Simulation summary

SrZnW2O8 [I-4] / HSE06 / calculated band gap: 4.19 eV
trigonal AlGa2BP4 [P3m1, no. 156] / GFN1-xTB (tight binding) / volume: 19.6 Å³ per atom
tetragonal Al7P2As2Sb3 [I-4m2, no. 119] / GW (G0W0@HSE06) / calculated smallest direct gap: 1.710 eV
tetragonal CuPdSrGe2 [I-4m2, no. 119], at 8 GPa / PET-OMAD-S (machine-learned potential) / volume: 17.3 Å³ per atom
tetragonal KFr2AsH2F4 [I4/mmm, no. 139] / HSE06 (remark: without LO-TO splitting) / highest zone-center phonon: 1209 cm⁻¹
delafossite ScCuO2 [R-3m], +1% biaxial strain in the (11-20) plane / HSE06 / lattice constant a: 3.241 Å / lattice constant c: 17.23 Å / density: 4.505 g/cm³ / mean distance to the nearest neighbour: 1.916 Å / shortest distance from O to its first shell of neighbours: 1.847 Å / longest distance from O to its first shell of neighbours: 1.847 Å; vs experimental value: unstrained ScCuO2 (R-3m): a = 3.216, c = 17.089 Å (diffraction)
GaAl2P2N [Imm2] / HSEsol / calculated band gap: 1.55 eV
Cr2GaB [P63/mmc] / HSE06 / elastic constant C33: 321.5 GPa / elastic constant C44: 191.5 GPa / Poisson's ratio (Hill average): 0.249 / longitudinal speed of sound in a polycrystal: 7.267 km/s / transverse speed of sound in a polycrystal: 4.201 km/s / elastic Debye temperature: 622.5 K
LaAgTe [P4/nmm] / PBEsol / lowest optical phonon at the zone centre (negative if imaginary): 34.22 cm⁻¹
triclinic LiS8 [P-1, no. 2], at 4.5 GPa / rVV10 (remark: without LO-TO splitting) / highest zone-center phonon: 682 cm⁻¹
rhombohedral ZnCdLi2Sb2 [R3m, no. 160] / rVV10 / formation energy: -0.35 eV per atom
tetragonal GaRhV2 [P4/mmm, no. 123] / r²SCAN (remark: doubtful) / mean Fermi velocity: 3.244 10⁵ m/s
VMo2TaS8 [Pmm2], +1.5% shear strain between [010] and [100] / rVV10 / lowest optical phonon at the zone centre (negative if imaginary): 23.73 cm⁻¹
trigonal Al2Pd2MgCa [P-3m1, no. 164] / r²SCAN / formation energy: -0.68 eV per atom
tetragonal Hf2Ge [I4/mcm, no. 140], under biaxial strain of -3% in the (001) plane / rev-vdW-DF2 / lowest optical phonon at the zone centre (negative if imaginary): 100.2 cm⁻¹
3R-MoS2 / LDA / calculated band gap: 0.82 eV
tetragonal Al2Ga2Mg [I4/mmm, no. 139] / PBEsol / density of states within about 0.2 eV of the Fermi level: 0.306 states/eV per atom
monoclinic GaInB2As3Sb [Cm, no. 8] / r²SCAN / lattice constant a: 12.73 Å / lattice constant b: 3.789 Å / lattice constant c: 6.811 Å / density: 5.658 g/cm³ / mean distance to the nearest neighbour: 2.227 Å / β of the conventional cell: 99.05 °
PdNiAgIn2 [P3m1] / PBEsol+DMFT / largest lasting moment of a d shell in the paramagnet: 0.060 μB / largest instantaneous moment of a d shell: 0.943 μB / mass enhancement of the quasiparticles: 1.138
hexagonal InCaAsO [P63mc, no. 186] / PBEsol / elastic Debye temperature: 299.3 K
VSeBr [P21/m] / r2SCAN+D3(BJ) / calculated band gap: 0.52 eV
tetragonal KRb2CsS2 [P-4m2, no. 115], +3.6% strain along [100], no Poisson relaxation / HSE06 / calculated smallest direct gap: 2.839 eV
rhombohedral ZnMgLi2N2 [R3m, no. 160] / PBEsol / calculated band gap: 1.43 eV
trigonal InNaS2 [P-3m1, no. 164] / r²SCAN / lattice constant a: 3.798 Å / lattice constant c: 6.773 Å / density: 3.962 g/cm³ / mean distance to the nearest neighbour: 2.711 Å / mean distance from S to its 6 nearest neighbours: 2.776 Å